DFT-PBEsol gives MgO (space group Fm-3m) a longitudinal velocity of sound of 9.53 km/s, a shear wave velocity of 5.92 km/s and a Debye temperature (Θ_D) of 920 K. In experiments on it, the longitudinal speed of sound is 9.692 km/s (periclase, 298 K, isotropic average from single crystal, ultrasonic interferometry), the transverse speed of sound is 6.03 km/s (295 K, Voigt-Reuss-Hill average of measured elastic constants) and the Debye temperature is 946 K (calorimetric, low-temperature limit).
vdW-DF2 predicts that H-phase Ti2CS has a longitudinal velocity of sound of 8.35 km/s, a shear wave velocity of 5.07 km/s and a Debye temperature (Θ_D) of 703 K. In the lab, it shows a longitudinal speed of sound of 8.2 km/s (hexagonal 211 MAX phase, ceramic, 300 K, ultrasonic echo-pulse), a transverse speed of sound of 5200 m/s (polycrystal) and a Debye temperature of 611 K (211 MAX phase, calorimetric).
revTPSS gives xenotime thulium phosphate a shear modulus (isotropic average) of 69.2 GPa, an isotropic Young's modulus of 180 GPa, a polycrystalline Poisson's ratio ν of 0.301, an elastic stiffness c11 of 282 GPa, an elastic stiffness c12 of 30.3 GPa and an elastic stiffness c13 of 98.4 GPa. As measured, it has a Young's modulus of 162 GPa (polycrystal, 98% dense) and a Poisson's ratio of 0.303 (polycrystal, 98% dense).
BLYP gives strontium (space group #225) a V/N of 56.1 Å3/atom. When it is measured, the volume is 56.32 Å³/atom (diffraction).
HSE06+D3 gives K3Mo10O30 (space group C2/m) a V/N of 13.7 Å3/atom. In experiments on it, the volume is 14.08 Å³/atom (diffraction).
r2SCAN0 predicts that tantalum nickel sulfide (space group #63) has a formation energy per atom of -1.12 eV atom⁻¹.
r2SCAN0 predicts that CsCdInTe3 (space group C2/c) has a cell length a of 12.655 Å, a lattice parameter b of 12.655 Å, a c-axis length of 24.642 Å and a β of 97.38 deg.
revPBE+D3 predicts that Heusler LiPd2Ge (space group #225) has a V/N of 13.1 Å3/atom.
revPBE gives wurtzite indium nitride (space group #186) a shear modulus (isotropic average) of 52.8 GPa, an isotropic Young's modulus of 137 GPa, a polycrystalline Poisson's ratio ν of 0.300, an elastic stiffness c11 of 192 GPa, an elastic stiffness c12 of 85.8 GPa and an elastic stiffness c13 of 69.7 GPa. When it is measured, the C12 is 104 GPa (298 K). When InN (P63mc) is measured, the C11 is 225 GPa (film, grazing-incidence inelastic x-ray scattering) and the C13 is 108 GPa (film, grazing-incidence inelastic x-ray scattering).
hybrid DFT (HSE06) gives C40 tantalum disilicide (space group #181) a net magnetization of 0.08 μ_B/atom.
optB88-vdW predicts that tetragonal tin monoxide has a formation energy per atom of -1.46 eV atom⁻¹. In the lab, it shows a formation enthalpy of -68.4 kcal/mol, or -1.48 eV/atom (single crystal, 298 K).
vdW-DF3-opt2 predicts that CrCl3 (space group C2/m) has a calculated smallest direct gap of 1.63 eV. When CrCl3 (C2/m) is measured, the optical gap is 3.1 eV (monoclinic layered, optical transmission).
MS2 gives monoclinic lithium carbonate a formation energy per atom of -1.93 eV atom⁻¹. When it is measured, the formation enthalpy is -1215.9 kJ/mol (298 K).
G0W0 from r2SCAN with spin-orbit coupling gives alabandite (manganese sulfide) (on the r2SCAN structure) a calculated band gap E_g of 2.87 eV.
revPBE+D3 predicts that B2 cesium iodide has a bulk modulus K of 10 GPa. Experiment gives it a bulk modulus of 12.47 GPa (CsCl structure, Murnaghan fit to 45 kbar, piston displacement compression).
DFT (r2SCAN) predicts that MnPt (space group P4/mmm) has a cohesive energy of 5.20 eV atom⁻¹.
RPBE predicts that hcp cadmium has an elastic stiffness c33 of 29.8 GPa, an elastic stiffness c44 of 7.7 GPa and an elastic stiffness c66 of 9.5 GPa. As measured, it has a C33 of 51 GPa (hexagonal, single crystal, 298 K, adiabatic), a C44 of 19.6 GPa (hexagonal, single crystal, 298 K) and a C66 of 36.5 GPa (hexagonal, single crystal).
LAK predicts that zirconium trisulfide (space group #11) has a cell length a of 5.250 Å, a lattice parameter b of 3.689 Å, a c-axis length of 9.231 Å and a β of 97.15 deg. Experimentally, it has a = 5.111, b = 3.618, c = 8.973 Å (powder XRD at room temperature, on the paper's own axes).
PBE0 predicts that CsCl-type TmCd (space group Pm-3m) has a shear modulus (isotropic average) of 35.5 GPa, an isotropic Young's modulus of 90.0 GPa, a polycrystalline Poisson's ratio ν of 0.267, an elastic stiffness c11 of 88.4 GPa, an elastic stiffness c12 of 52.5 GPa and an elastic stiffness c13 of 52.5 GPa.
vdW-DF3-opt2 gives cubic Y2O3 (space group Ia-3) a formation energy per atom of -3.81 eV atom⁻¹. Measurements on Y2O3 (Ia-3) find a formation enthalpy of -3.95 eV/atom (cubic, 298 K).
optB86b-vdW predicts that Br1 In1 Sb2 Se4 (space group #12) has a formation energy per atom of -0.42 eV atom⁻¹.
vdW-DF-cx predicts that Ca3Cr2Si3O12 (space group Ia-3d) has an elastic stiffness c33 of 294 GPa, an elastic stiffness c44 of 79.7 GPa and an elastic stiffness c66 of 79.7 GPa. Experiment gives Ca3Cr2Si3O12 (Ia-3d) a C44 of 84 GPa (uvarovite, garnet, single crystal, 298 K).
r2SCAN+rVV10 with independent particles and HSE06's gap, where absorption reaches 1 per μm predicts that stibnite antimony trisulfide (on the r2SCAN+rVV10 structure) (remark: by direct transitions alone, 0.16 eV above the indirect gap) has a calculated optical bandgap of 1.98 eV. When it is measured, the band gap is 1.78 eV (direct).
B3LYP gives trigonal cesium antimony chloride (space group #150) (on the r2SCAN+rVV10 structure) a calculated smallest direct gap of 3.47 eV. When Cs3Sb2Cl9 (orthorhombic beta phase, Pnma) is measured, the optical gap is 2.86 eV (UV-vis absorption).